* tantalum pentoxide(110) (Cmmm, No. 65), 11.1 Å thick film: GGA-PBE (remark: doubtful: it includes the strain energy of another functional's geometry) surface energy 0.54 J m-2
* MgZnO₂ (Pmn2₁, No. 31), neutral Znᵢ center, 32 atoms/cell: LDA calculated largest spacing between adjacent energy levels near the Fermi level 1.312 eV, calculated ε(lowest unoccupied) − ε(highest occupied) 1.312 eV; vs experiment: MgZnO2 (alloy, P63mc): band gap 4.5 eV (film)
* Hf3ZrO8 (I-42m), neutral Zr interstitial, 24-atom cell, from the pure elements: LAK (remark: doubtful: it includes the strain energy of another functional's geometry) ΔEf 5.49 eV
* Lu₂AlGaB₈(010) (Amm2, No. 38), 13.8 Å thick film: r²SCAN work function 4.24 eV
* cobalt, film, in (0001) orientation,, ca. 14 Å thick, outermost cobalt exchanged for iron: GGA-PBE electronic density of states near the Fermi level (within about 0.2 eV) 1.105 states/eV per atom, DOS spin polarization near EF -63.25 %, max. atomic spin moment ms 2.547 μ_B
* Al₂AsP (Cm, No. 8): MACE-MPA-0+D3(BJ) (machine-learned potential) elastic stiffness constant C44 34.00 GPa
* AlN (Fm-3m): GGA-PBE calculated bandgap 4.60 eV; vs experiment: AlN (phase not stated): band gap 6.2 eV (extrapolated to 0 K, Varshni fit)
* Be₂GaTi₃(101̄0) (P3̄m1, No. 164), 7.3 Å thick film: GGA-PBEsol surface energy 2.21 J m-2